First-principles data

1. monoclinic Cu2HgSnTe3S (space group Cm), neutral S-site vacancy (VS): r²SCAN+rVV10 change in total cell magnetization due to one vacancy 0.00 Bohr magnetons
2. orthorhombic CaMgAg (space group Pnma): r²SCAN+rVV10 formation enthalpy -0.25 eV atom⁻¹
3. Ca2Cu3AlGe4 (space group P-4m2), (112) surface: RPBE (remark: on (112), next to Al, Ca, Cu and Ge) dissociative adsorption barrier of gas-phase N2 (RPBE) 2.41 eV, dissociative chemisorption energy of N2 with fragments on neighbouring sites at the RPBE level 0.43 eV
4. hexagonal UPt3: r²SCAN cell volume per atom 17.8 A^3/atom; vs experimental value: volume = 17.62 Å³/atom (diffraction)
5. tetragonal LaY7V8O32 (space group I-4): r²SCANh formation enthalpy -3.28 eV atom⁻¹
6. tetragonal LaAlSi (space group I4_1md), (101) facet: r²SCAN γ_surf 1.21 J/m2
7. tetragonal LiHf3N4 (space group I4/mmm): r²SCAN modulus of rigidity 179 GPa, Young's modulus E 430 GPa
8. monoclinic Cu2Al2Se3S (space group C2), Cr replacing Al (CrAl): the study of a defect (r²SCAN, along one configuration coordinate) defect luminescence FWHM at 300 K 0.19 eV
9. monoclinic Cs12PbHg11Sb12Se36 (space group Cm), (11-1) facet: r²SCAN γ_surf 0.14 J/m2
10. orthorhombic Ga2HfO5 (space group Cmcm): r²SCAN ρ 6.91 g/cm³, energy above the convex hull of competing phases 89 meV atom⁻¹, cohesive energy Ec 5.92 eV atom⁻¹
11. 2H-VTe2 (space group P6_3/mmc): r²SCAN+rVV10 ρ 6.47 g/cm³, energy above the convex hull of competing phases 136 meV atom⁻¹, cohesive energy Ec 3.72 eV atom⁻¹
12. orthorhombic YMn2B6 (space group Immm), transition: Néel: r²SCAN linear response, Monte Carlo Néel point calculated by the linear-response method 883 K
13. monoclinic Ba3Bi2(PO4)4 (space group C2/c), (100) facet: r²SCAN ionization energy 4.84 eV
14. monoclinic Ag2HgSiTe2S2 (space group C2): r²SCAN with spin-orbit coupling valence-band-edge spin splitting calculated with r²SCAN 98 meV, linear-in-k spin-splitting parameter of the valence band edge from r²SCAN 0.80 eV Å, r2SCAN Rashba fraction of the VBM spin texture 38 %, r2SCAN share of the spin texture along one axis near the VBM 100 %, overall weight of one spin axis in the VB-edge spin texture with the r2SCAN meta-GGA 95 %
15. hexagonal GdHg2 (space group P6/mmm): r²SCAN mean energy for a set of vacant lattice sites 1.08 eV
16. tetragonal PrOBr (space group P4/nmm): HSE06 (remark: 4f levels left out) calculated energy band gap 5.52 eV